Formula; Space group; Case; Functional; Remark; Result; measured
hexagonal tantalum diboride; -; uniaxial ε_[0001] = -1.5%, ε⊥ = 0; HSE06; -; "mean density of states in a window of roughly ±0.2 eV centred on EF 0.270 states/eV per atom; avg. Fermi velocity vF 10.72 10⁵ m/s"; -
Sb8Se5STe6; Cm; -; rev-vdW-DF2; doubtful: the gap is so narrow that the bands may be inverted; average electron effective mass 0.13 m_e; -
Ir2Co5; R-3m; +0.75% biaxial strain in the (0001) plane; EV93; -; net magnetic moment μ 1.4 μ_B/atom; -
C2H6Cl5SeTa; Cmc21, No. 36; -; revM11; -; calculated band gap Eg 8.6 eV; -
Ti2S3 (titanium(III) sulfide); R-3, No. 148; uniaxially strained by +1.5% along [11-20]; r2SCAN; -; mean lateral strain ε_lat -0.307 %; -
Pb2AgCuS2F2; P-4m2, No. 115; -; G0W0+BSE; -; "exciton binding energy (lowest direct state) 0.281 eV; E_opt (first bright exciton) 1.637 eV"; -
MnCo2Al; Fm-3m; +1.5% biaxial strain in the (001) plane; PET-OMat-S (machine-learned potential); -; "strain-induced change in total energy 4.675 meV per atom; ⟨σ∥⟩ (tension positive) 4.271 GPa"; -
YLu2TaO7; Cmcm, No. 63; +0.75% (001) biaxial strain; HSE06; -; "lattice parameter a 7.409 Å; b 10.45 Å; length of lattice vector c 7.371 Å; density ρ 8.514 g/cm3; average nearest-neighbour interatomic distance 2.081 Å; d_min(Y–first shell) 2.297 Å"; -
rock-salt yttrium monoselenide; Fm-3m, No. 225; -; PET-MAD-S 1.6 (machine-learned potential); -; volume per atom 24 Å3/atom; volume 23.76 Å³/atom (diffraction)
Sr2Zn4Ga3Sn; P-4m2, No. 115; under 2 GPa pressure; PBEsol; -; mean density of states in a window of roughly ±0.2 eV centred on EF 0.334 states/eV per atom; -
K2AuCuSe2; C2/m, No. 12; in the Rb2AuCuSe2 lattice; PBEsol; -; ΘD (elastic) 124.6 K; -
Cs3K2AuSb2; R-3m, No. 166; -; mTASK; -; calculated band gap Eg 2.7 eV; -
Ta5Nb3N6; C2/m, No. 12; -; HSE12+SOC; -; calculated band gap Eg 0.0 eV; -
La5Ag4Cd; P4/mmm; -; PBEsol; -; volume per atom 27 Å3/atom; -
K4ThSe4; C2/m, No. 12; -; mBEEF; doubtful; directionally averaged hole effective mass (harmonic mean) 1.753 m_e; -
HfWO5; C2/m; +1% uniaxial strain along [001]; HSE06@PBE; -; calculated smallest direct gap 4.049 eV; -
Sn5Ge3O8; I4mm; -; LDA; -; calculated smallest direct gap 0.757 eV; -
Co6Cu3AlIn2; C2/m, No. 12; -; r2SCAN; -; "mean density of states in a window of roughly ±0.4 eV centred on EF 0.566 states/eV per atom; spin polarization ratio near the Fermi energy -44.66 %; largest local magnetic moment (spin contribution) 1.713 μ_B"; -
Y4Co2Sn5; C2/m, No. 12; +0.5% (010) biaxial strain; HSE06; -; volume per atom 23 Å3/atom; -
Hf2ZrS5Se; P3m1, No. 156; -; r2SCAN+D3(BJ); -; "density ρ 5.559 g/cm3; average nearest-neighbour interatomic distance 2.558 Å; lattice parameter a 3.657 Å; length of lattice vector c 17.73 Å; mean Zr-site bond distance (CN = 6) 2.560 Å"; -
RuAl2; I4/mmm; +1.5% biaxial strain in the (100) plane, other dimensions held; SCAN; -; "strain-induced change in total energy 7.544 meV per atom; ⟨σ∥⟩ (tension positive) 6.077 GPa"; -
V2MoCoIr2Si3; Amm2; -; MACE-MPA-0 (machine-learned potential); -; frequency of the lowest Γ-point optical mode (negative values denote imaginary frequencies) 96.47 cm^-1; -
PuSb (plutonium monoantimonide); Fm-3m, No. 225; +2.25% (001) biaxial strain; PBEsol+SOC; -; "mean density of states in a window of roughly ±0.2 eV centred on EF 3.540 states/eV per atom; largest local magnetic moment (spin contribution) 4.656 μ_B; magnitude of the largest atomic orbital magnetic moment 3.035 μ_B"; unstrained PuSb (Fm-3m): ordered moment 0.63 μB (for Pu)
AuBSe2; I-42d, No. 122; -; evGW0@PBEsol; -; "calculated smallest direct gap 1.404 eV; median optical transition energy 4.706 eV"; -
BeO; P42/mnm; +2% biaxial strain in the (100) plane; HSE06+BSE; -; extinction coefficient κ (λ = 193 nm) 0.000; -
MnPd5As; P4/mmm, No. 123; two-up, one-down spin sequence; LDA; -; "mean density of states in a window of roughly ±0.4 eV centred on EF 0.424 states/eV per atom; spin polarization ratio near the Fermi energy 12.33 %; largest local magnetic moment (spin contribution) 4.040 μ_B"; -
wurtz-stannite AgCd2GaS4; -; -4.5% (001) biaxial strain; TASK; -; average electron effective mass 0.21 m_e; -
Cr5Ge3; I4/mcm; -; PBEsol; -; mean density of states in a window of roughly ±0.4 eV centred on EF 1.086 states/eV per atom; -
Co3Au3Sn2; Pm, No. 6; -; HSE06; -; net magnetic moment μ 0.0 μ_B/atom; -
V2PdCu; P4/mmm, No. 123; -; r2SCAN; -; bulk modulus K 200 GPa; -
Li2HfZr3N6; Cm; at 6 GPa; PET-OMat-S (machine-learned potential); -; volume per atom 11 Å3/atom; -
SnSb4Se7; P-3m1, No. 164; -; rev-vdW-DF2; -; frequency of the lowest Γ-point optical mode (negative values denote imaginary frequencies) 20.46 cm^-1; -